Computed values

Crystal; Symmetry; Case; Functional; Result; measured
MnPtNi2; Pmm2; -; PBE; net magnetization 1.3 Bohr magnetons per atom; -
zinc-blende SiGe; -; +1.5% biaxial strain in the (001) plane, other dimensions held; WC; harmonic average of the effective mass of holes over crystal directions 0.101 mₑ; -
zinc-blende carborundum; -; -; PBE; calculated lowest direct band-gap energy E_dir 4.527 eV; smallest direct gap = 6.0 eV (cubic, 300 K)
AlGa2P2As; Imm2; -; revPBE; effective mass of electrons 0.10 mₑ; -
LaYRu6Si4; Pmmm; -3% biaxial strain in the (010) plane; PBEsol; "density of states N(E) averaged over approximately EF ± 0.4 eV 0.697 states/eV per atom; strain energy per atom 32.43 meV per atom; average in-plane normal stress (+ tensile, − compressive) -11.31 GPa"; -
ScHfCu2; P4/mmm; -; LDA; density of states N(E) averaged over approximately EF ± 0.2 eV 1.064 states/eV per atom; -
B2 MgAg; Pm-3m; +1.5% biaxial strain in the (111) plane; r²SCAN; lowest zone-centre optic mode frequency (negative when imaginary) 192.4 1/cm; -
ZrCo3B2; P6/mmm; -; PBE; "lattice parameter a 4.866 Å; cell parameter along the c axis 3.034 Å; density 7.730 g/cm^3; average nearest-neighbor distance 2.191 Å"; a = 4.863, c = 3.043 Å (diffraction)